{"formula": "CuFeO", "sg": "P4/nmm, tetragonal", "xc": "r2SCAN", "optical dielectric constant (real part, 633 nm)": -0.09, "imaginary part of the relative permittivity at 633 nm": 9.9}
{"formula": "CaTl3", "sg": "Pm-3m, cubic", "xc": "r2SCAN", "ε″ (interband, 3 eV)": 3.1, "ε″ (interband, 5 eV)": 5.5}
{"formula": "NaPrS2", "sg": "R-3m, rhombohedral", "xc": "r2SCAN", "average partial charge on sodium by Bader partitioning [e]": 0.87, "average partial charge on praseodymium by Bader partitioning [e]": 1.96, "average partial charge on sulfur by Bader partitioning [e]": -1.42}
{"formula": "CsAgAl2Cl8", "sg": "P-3, trigonal", "xc": "r2SCAN+rVV10", "energy offset between the first and second valence bands [eV]": 0.00}
{"formula": "RbAg(SeO4)2", "sg": "C2/m, monoclinic", "xc": "r2SCAN with spin–orbit coupling", "spin splitting ΔEVB [meV]": 0.00, "valence-band spin-splitting coefficient α [eV Å]": 0.00, "conduction-band spin splitting [meV]": 0.00, "k-linear conduction-band spin-splitting coefficient [eV Å]": 0.00}
{"formula": "PuPb3", "sg": "Pm-3m, cubic", "xc": "r2SCAN", "V/N [A^3/atom]": 28.8, "experimental value": "volume = 27.79 Å³/atom (diffraction)"}
{"formula": "BaMg4Zn", "sg": "Pmma, orthorhombic", "xc": "r2SCAN", "L* value": 87, "colour parameter a*": -1, "b*": -1, "metric chroma C*ab": 1}
{"formula": "Li3As11", "sg": "Cm", "xc": "r2SCAN with spin–orbit coupling", "spin splitting ΔEVB [meV]": 0.00, "valence-band spin-splitting coefficient α [eV Å]": 0.10, "conduction-band spin splitting [meV]": 0.00, "k-linear conduction-band spin-splitting coefficient [eV Å]": 0.10}
{"formula": "Li4VI6F", "sg": "Cm, monoclinic", "xc": "r2SCAN+U+rVV10", "electron effective mass along the a axis [m₀]": 7.0, "conduction-band effective mass along b [m₀]": 18}
{"formula": "RbCdNiCl6", "sg": "C2, monoclinic", "xc": "r2SCAN+U+rVV10", "hull distance [meV atom⁻¹]": 120, "crystallographic density Dx [g/cc]": 3.05}
{"formula": "Na2PtF6", "sg": "P321", "xc": "r2SCAN", "average Bader volume per Na atom [Å^3]": 8.3, "average Bader volume per Pt atom [Å^3]": 12.3, "average Bader volume per F atom [Å^3]": 16.2}
{"formula": "dicalcium silicate", "sg": "C2, monoclinic", "xc": "r2SCAN", "energy offset between the first and second valence bands [eV]": 0.23}